First-principles data

Compound & Space group & System & Functional & Remark & Cell volume per atom [Å³/atom] & experimental value \\
\hline
trigonal CoAu2In3 & P3m1, #156 & - & PET-OMat-S (machine-learned potential) & doubtful: it relaxed to a cell whose proportions differ from the given one's by over 8% & 21.0 & - \\
hexagonal W3ZrS4Se4 & P-6m2, #187 & +2.4% biaxial strain in the (0001) plane & PBE+D3(BJ) & - & 20.2 & - \\
monoclinic PdPtGeSi & Pm, #6 & at 5 GPa & PET-OMat-S (machine-learned potential) & - & 15.5 & - \\
orthorhombic TiTaAl4 & Imma, #74 & - & SevenNet-0 (machine-learned potential) & - & 16.1 & - \\
PtCaO2 & R-3m & - & PBEsol & - & 14.9 & - \\
orthorhombic CdInGaO4 & Imma, #74 & -1.5% biaxial strain in the (100) plane & SevenNet-0 (machine-learned potential) & - & 13.0 & - \\
cubic ZnCd3O4 & Pm-3m, #221 & - & PBE & - & 12.9 & - \\
NbCoSn & F-43m & - & PBEsol & - & 17.0 & volume 17.53 Å³/atom (diffraction) \\